Calculated properties

crystal & symmetry & case & functional & remark & result & observed \\
\hline
CuAu-ordered AlInAs$_2$ & P$\bar{4}$m2, no. 115 & +1.6% uniaxial strain along [110], other dimensions held & GGA-PBE & - & hole effective mass (harmonic mean over directions) 0.105 m_e & - \\
K$_3$NaTe$_2$O$_6$ & P$\bar{3}$, no. 147 & -1.2% biaxial strain in the (0001) plane & PBE+D3(BJ) & - & hole effective mass (harmonic mean over directions) 1.949 m_e & - \\
elemental selenium (Se) & P3$_1$21, no. 152 & - & r2SCAN+rVV10 & doubtful: it relaxed to a cell whose proportions differ from the given one's by over 8% & hole effective mass (harmonic mean over directions) 0.370 m_e; Hill shear modulus 11.54 GPa; VRH-averaged elastic modulus E 29.28 GPa; elastic stiffness coefficient c$_{11}$ 23.12 GPa; elastic stiffness coefficient c$_{12}$ 8.71 GPa & hole mass 1.4 m_e (trigonal, density-of-states), shear modulus 6.46 GPa (gray), Young's modulus 23.4 GPa (hexagonal, isotropic average from single-crystal elastic constants, ultrasonics), C11 18.7 GPa (hexagonal, single crystal, 300 K), C12 6.6 GPa (at room temperature, on a single crystal) \\
KNaTaNbO$_6$ & Pmmm, no. 47 & -2.4% biaxial strain in the (100) plane, other dimensions held & GGA-PBEsol & doubtful & hole effective mass (harmonic mean over directions) 1.481 m_e & - \\